Computed values

NaNbSeS (11$\bar{2}$0) surface in P$\bar{6}$m2, film 8.5 angstroms in thickness / PBE / ionization potential (IP) 3.41 eV
VSeTe in P$\bar{3}$m1, 2D slab, 2L / LDA (remark: doubtful: it includes the strain energy of another functional's geometry) / cleaving energy 0.22 J m⁻²
CdHgTe2 in P3m1, neutral Te vacancy (next to 3 Cd and 1 Hg), 36-atom cell, from the pure elements / PBE / ΔE$_f$ 1.55 eV
lithium chloride, (10$\bar{1}$0)-oriented film, thickness ≈ 14 Å, F substituted for the outermost Cl / PBEsol / E$_{vac}$ − E$_{CBM}$ 1.34 eV
InAlNSb (11$\bar{2}$0) surface in P3m1, film 7.9 angstroms in thickness / r2SCAN+SOC (remark: doubtful: it includes the strain energy of another functional's geometry) / surface energy 0.20 J m⁻²
RuFe$_2$Co$_2$Ni in I4mm / r2SCAN / net spin moment 1.60 μB/atom
KCrAs$_2$S$_7$ in C2, Te atom occupying a S lattice site (Te$_{\mathrm{S}}$) (site 1 of 4), 1 out of 21 / PBEsol / total magnetic moment per cell 8.998 μ_B / highest spin moment of any atom 2.677 μ_B
alpha-tin in Fd$\bar{3}$m / LDA / volume per atom 33.0 Å^3/atom [experimental value: volume = 34.19 Å³/atom (diffraction)]
ilmenite-type NaNbO3 in R-3, (10-11) surface, 13.4 Å film / PBE / ionization potential (IP) 6.50 eV
ZrTaN$_2$ (010) surface in C2/m, film 4.6 angstroms in thickness / PBEsol / avg. NN distance r$_{NN}$ 2.064 angstrom / film thickness (nucleus to nucleus) 3.007 angstrom / min. internuclear distance 1.985 angstrom
hexagonal Laves phase TiFe$_2$ (10$\bar{1}$0) surface, film 4.0 angstroms in thickness / EAM (force field) / surface energy 1.98 J m⁻²
mercuric selenide (10$\bar{1}$0) surface in P3$_2$21, film 4.9 angstroms in thickness / PBE / ionization potential (IP) 5.27 eV [experimental value: HgSe (F-43m): ionisation energy = 5.8 eV (photoelectric threshold)]
Ti$_2$TaNbC$_4$ in R3m, neutral Ta antisite on the Nb site (Ta$_{\mathrm{Nb}}$), 32-atom supercell / rev-vdW-DF2 / electronic DOS in a window of about ±0.4 eV centered on the Fermi energy 0.300 states/eV per atom
AgRu in P-6m2 / PBE / volume per atom 15.6 Å^3/atom
RuRhAl in I4mm, neutral Rh antisite on the Ru site (Rh$_{\mathrm{Ru}}$), supercell size: 27 atoms, reference: pure elements / SCAN (remark: doubtful: it includes the strain energy of another functional's geometry) / ΔE$_f$ -0.81 eV
NiB in Cmcm, Co substituting for Ni, 1 in 12 / r2SCAN / energy of substitution -0.15 eV
WIrO4 in P21/c / LDA (remark: doubtful: it includes the strain energy of another functional's geometry) / formation energy from the elements -1.67 eV/atom
Mg3NiF8 in P2/m / revPBE / formation energy from the elements -3.17 eV/atom
sodium lanthanum sulfide (110) surface in I4$_1$/amd, film 6.1 angstroms in thickness / PBEsol / surface energy 0.87 J m⁻²
AlVC$_2$ in P6$_3$mc / PBEsol / min. optical phonon freq. at Γ (imag. as negative) 117.2 cm⁻¹
FeOCl-type titanium nitride bromide, 2D slab, 2L / r2SCAN+rVV10 / ionization potential (IP) 6.55 eV
B2 cesium chloride (110) surface, film 17.2 angstroms in thickness / PBEsol / ionization potential (IP) 5.47 eV [experimental value: CsCl (Pm-3m): ionisation energy = 7.71 eV (photoelectric threshold)]
Bi4Sb4Te5Se7 in P2/m / r2SCAN+D3(BJ) (remark: doubtful: it includes the strain energy of another functional's geometry) / ΔE$_{mix}$ vs. C2/m BiSbTe$_3$ and C2/m BiSbSe$_3$ -3.823 meV/atom
FeB-type TiSi in Pnma, (001) surface, 9.9 Å film / PBEsol (remark: doubtful: it includes the strain energy of another functional's geometry) / surface energy 2.70 J m⁻²
CuPt-ordered Ga$_2$PAs, neutral P antisite on the As site (P$_{\mathrm{As}}$), supercell size: 28 atoms, reference: pure elements / WC / ΔE$_f$ -0.18 eV
O1-nickel dioxide in P$\bar{3}$m1, 2D slab, 3L / r2SCAN+rVV10 / cleaving energy 0.39 J m⁻²
Zr$_2$InC MAX phase in P6$_3$/mmc, neutral missing In atom (v$_{\mathrm{In}}$), supercell size: 32 atoms, reference: pure elements / r2SCAN (remark: doubtful: it includes the strain energy of another functional's geometry) / ΔE$_f$ 2.70 eV
β-digallium triselenide (010) surface in Cc, film 11.7 angstroms in thickness / HSE06@PBE / calculated band-gap energy 2.15 eV [experimental value: bulk Ga2Se3 (β, Cc): band gap = 1.98 eV (300 K, electrical)]
Si3GeSn2 in P3m1, neutral Ge-on-Si antisite (next to 3 Si and 1 Sn), 24-atom cell / r2SCAN (remark: doubtful) / electronic DOS in a window of about ±0.4 eV centered on the Fermi energy 0.197 states/eV per atom
In$_5$Al$_2$P$_6$As in Imm2, Zn atom occupying an Al lattice site (Zn$_{\mathrm{Al}}$) (next to 4 P), 1 out of 4 / PBE / length of lattice vector a 4.130 angstrom / cell length b 4.146 angstrom / length of lattice vector c 41.03 angstrom / average distance from the impurity site to the 4 nearest atoms 2.433 angstrom / ΔV/V (per-atom volumes) -0.091 %
BaSrF$_4$ (11$\bar{2}$0) surface in R$\bar{3}$m, film 8.6 angstroms in thickness / PBE / E$_{vac}$ − E$_{CBM}$ 1.00 eV
rock-salt TiN in Fm-3m, (110) surface, 7.5 Å film / LDA / electron work function 3.14 eV [experimental value: TiN (Fm-3m): work function = 3.75 eV]